Task: estimate the WC result for BaLiBi in P6₃/mmc.
Answer: formation energy per atom -0.9 eV per atom

Task: estimate the LDA result for GaAl₄N₂Sb₃ in R3m.
Answer: computed bandgap 0.0 eV

Task: estimate the revTPSS result for Zn₂SeTe in Cm.
Answer: effective mass of electrons 0.11 m₀

Q: What does PBEsol give for MnP-type palladium monogermanide?
A: The average volume per atom is 16 Å³/atom.
In experiments on it, the volume is 15.75 Å³/atom (diffraction).

Task: estimate the DD-RSH-CAM result for LiLaTi₂O₆ in R3.
Answer: computed bandgap 5.2 eV

Q: What does rev-vdW-DF2 give for SbPOCl₈ in Pnma?
A: The computed bandgap is 1.9 eV.

Q: What does GAM give for CdS (cadmium sulfide) in P4₂/mnm?
A: The second-order elastic constant C33 is 82.08 GPa, the second-order elastic constant C44 is 14.02 GPa and the Poisson's ratio (Voigt–Reuss–Hill average) is 0.352.
Measurements on CdS (P63mc) find a Poisson's ratio of 0.38.

Q: What does HSE06 give for Ni₂Cu₄Al₉ in P3̄m1 (remark: doubtful: it includes the strain energy of another functional's geometry)?
A: The formation energy per atom is -0.4 eV per atom.

Q: What does HSE06 give for B₄NP₂As in P3m1 (at 5 gigapascals)?
A: The computed minimum direct energy gap is 0.650 eV.

Q: What does HISS give for Ni₃In in Pm3̄m (shear strain of +5.4% between the [110] and [001] directions)?
A: The magnetic moment is 0.6 μB/atom.

Task: estimate the PBEsol0 result for BaAg₂SiSe₂Te₂ in Fmm2.
Answer: computed bandgap 1.8 eV

Task: estimate the r2SCAN+D4 result for Rb₂UO₄ (rubidium uranate) in Cmmm.
Answer: average ε_∞ 2.751 and isotropically averaged refractive index n(λ → ∞) 1.659

Task: estimate the PET-OMat-S (machine-learned potential) result for NiSn2P3 in Cm.
Answer: average volume per atom 22 Å³/atom

Q: What does r²SCAN give for Nb5Ru in Cmmm (+4.5% shear strain between [001] and [100])?
A: The avg. NN distance r_NN is 2.756 Å, the minimum first-shell distance around Nb is 2.756 Å and the longest Nb–neighbour distance in the first coordination sphere is 3.339 Å.

Q: What does PBEsol+DMFT give for PbMn4Se2Te3 in I-4m2 (on the lattice of PbCd4Se2Te3)?
A: The largest lasting magnetic moment of any d shell in the paramagnetic regime is 4.853 Bohr magnetons and the maximum instantaneous local moment of a d shell is 4.868 Bohr magnetons.

Q: What does r2SCAN+rVV10 give for C₆H₁₀S₂ in P2₁/c (under biaxial strain of -0.75% in the (001) plane)?
A: The computed minimum direct energy gap is 3.581 eV.